formula, symmetry, system, measured, method, remark, result
ZrGeO4, Cmmm, -, ZrGeO4 (I41/a): bulk modulus 238 GPa, SevenNet-l3i5 (machine-learned potential), -, bulk modulus B0 204 GPa
Nb2Mo2CN3, Pmm2, -, -, vdW-DF-cx, -, formation energy from the elements -1.1 eV/atom
Ga4PAsSb2, Pmm2, -1.5% uniaxial strain along [010], -, r2SCAN, without LO-TO splitting, highest-frequency Γ mode without LO–TO splitting 333 cm⁻¹
CuAuRb2S2, C2/m, -, -, r2SCAN, -, formation energy from the elements -0.9 eV/atom
Cu4Cs4TeSe3, Cm, -, -, MACE-MPA-0 (machine-learned potential), -, bulk modulus B0 12 GPa
GaNaO2, R-3m, +2% isotropic strain within the (0001) plane, unstrained GaNaO2 (Pna21): volume 13.12 Å³/atom (diffraction), r²SCAN+rVV10, -, average volume per atom 10 A^3/atom
RhVSb, F-43m, -, -, MS2, -, magnetic moment per atom 0.3 μB/atom
ZnCu2Hf, P4/mmm, in the unit cell of HfIr2Zn, -, PBEsol, doubtful, mean magnitude of the group velocity on the Fermi surface 3.691 10⁵ m/s
Li2ZnSnSTe3, Cm, -, -, r2SCAN, -, ρ 4.490 g/cm³; average nearest-neighbor distance ⟨dNN⟩ 2.504 Å; lattice parameter a 8.354 Å; unit-cell edge length b 8.612 Å; cell parameter along the c axis 7.541 Å; β angle of the conventional unit cell 123.3 degrees
chalcopyrite CuInS2, I-42d, -2% biaxial strain in the (100) plane, unstrained CuInS2 (I-42d): highest zone-centre phonon 328 cm⁻¹ (infrared spectroscopy), PBEsol, without LO-TO splitting, highest-frequency Γ mode without LO–TO splitting 325 cm⁻¹
W2MoTa, P2/m, -, -, r2SCAN, -, formation energy from the elements -0.1 eV/atom
Ga2TeS2, I41md, -, -, r2SCAN, -, formation energy from the elements -0.7 eV/atom